r2SCAN+rVV10 predicts that 2H graphite (carbon) (-1% uniaxial strain parallel to [1-100]) (remark: without LO-TO splitting) has a top zone-centre optical mode of 1647 cm⁻¹. In experiments on unstrained C (P63/mmc), the highest zone-centre phonon is 1338 cm⁻¹ (polycrystal, UV Raman).
PET-OMat-S (machine-learned potential) predicts that PdTiZr2Si4 (space group Pm, no. 6) has a volume of 16.3 Å³/atom.
PBEsol predicts that Ti6CSb2 (space group P-62m, no. 189) has a bulk modulus B of 144 GPa.
WC predicts that SnAgSc (space group P6_3mc, no. 186) has a near-Fermi-level density of states (DOS, window half-width ≈ 0.2 eV) of 0.238 states/eV per atom.
HSE06 predicts that BiIn2Ni3 (space group P6/mmm, no. 191) has a lowest zone-center optical phonon frequency (negative if imaginary) of 39.63 cm⁻¹.
r2SCAN predicts that Ti4AlGe (space group I422) has a near-Fermi-level density of states (DOS, window half-width ≈ 0.2 eV) of 0.728 states/eV per atom.
HSE06 gives Al2GaIn3Sb6 (space group Pmm2, no. 25) a calculated VBM–CBM gap of 0.89 eV.
r2SCAN+D3(BJ) gives Mo2ZrWS8 (space group P-6m2, no. 187) a lowest zone-center optical phonon frequency (negative if imaginary) of 17.93 cm⁻¹.
HSE06 gives Y2CaO4 (space group Cmcm, no. 63) a calculated VBM–CBM gap of 4.72 eV.
PBEsol predicts that Cd4MnSe2Te3 (space group Imm2) (remark: not the ground state) has a volume of 30.8 Å³/atom.
rSCAN predicts that In2Ag2STe3 (space group C2, no. 5) (pressurized to 1.5 GPa) has a calculated direct gap E_g,dir of 0.643 eV.
HSE06 gives Au4PtBa (space group Cmmm, no. 65) (pressurized to 1 GPa) a calculated VBM–CBM gap of 0.00 eV.
r2SCAN gives MoPt2-type VPt2 (space group Immm) (-0.75% biaxial strain in the (010) plane) a volume of 14.3 Å³/atom. Measurements on unstrained VPt2 (Immm) find a volume of 14.39 Å³/atom (diffraction).
PBEsol gives rock-salt strontium monoxide (under biaxial strain of -1.6% in the (001) plane) a lowest zone-center optical phonon frequency (negative if imaginary) of 174.2 cm⁻¹, an average high-frequency dielectric constant of 3.898, a mean long-wavelength refractive index of 1.974 and a birefringence (n_e − n_o) of -0.005. Experiment gives unstrained SrO (Fm-3m) an electronic permittivity of 3.46 and a refractive index of 1.87 (at 589.3 nm, 293 K).
PET-OMAD-S (machine-learned potential) predicts that Ga2Ag2GeO6 (space group C2/m, no. 12) (pressurized to 12 GPa) has a volume of 11.1 Å³/atom.
HSE06 predicts that GaInCu2Se2S2 (space group Fmm2, no. 42) has a calculated VBM–CBM gap of 1.11 eV. When GaInCu2Se2S2 (alloy, I-42d) is measured, the band gap is 1.56 eV (nanostructure, 295 K, optical absorption).
SevenNet-0 (machine-learned potential) gives Sn4SSe3 (space group Pmmm) an E_form of -0.43 eV per atom.
HSE06 predicts that Mo2YLaN6 (space group Amm2, no. 38) (under biaxial strain of -1.5% in the (010) plane) has a calculated VBM–CBM gap of 1.49 eV.
rVV10 gives MgGeS2 (space group P6_3mc, no. 186) a direction-averaged hole mass m_h (harmonic mean) of 0.942 m0, a Voigt–Reuss–Hill shear modulus of 9.43 GPa, an aggregate Young's modulus Y (VRH) of 26.35 GPa, an elastic stiffness constant C11 of 61.96 GPa and an elastic stiffness constant C12 of 45.39 GPa.
PBEsol gives SrBa2As2 (space group P-3m1, no. 164) (under biaxial strain of +1.5% in the (0001) plane) (remark: without LO-TO splitting) a top zone-centre optical mode of 135 cm⁻¹.
HSE06 gives BeMgGe2P4 (space group I-4, no. 82) (under biaxial strain of -1% in the (110) plane) a calculated direct gap E_g,dir of 1.860 eV, an E(ε) − E(0) of 2.125 meV/atom and a mean in-plane normal stress in the tension-positive convention of -1.744 GPa.
LDA predicts that TaZrB4 (space group Immm, no. 71) has a near-Fermi-level density of states (DOS, window half-width ≈ 0.2 eV) of 0.221 states/eV per atom.
EAM (force field) gives A15 AuTa3 (under biaxial strain of +1% in the (001) plane) an E(ε) − E(0) of 3.594 meV/atom and a mean in-plane normal stress in the tension-positive convention of 3.012 GPa.
PBEsol predicts that KRbTe (space group P4/nmm, no. 129) has a volume of 42.9 Å³/atom.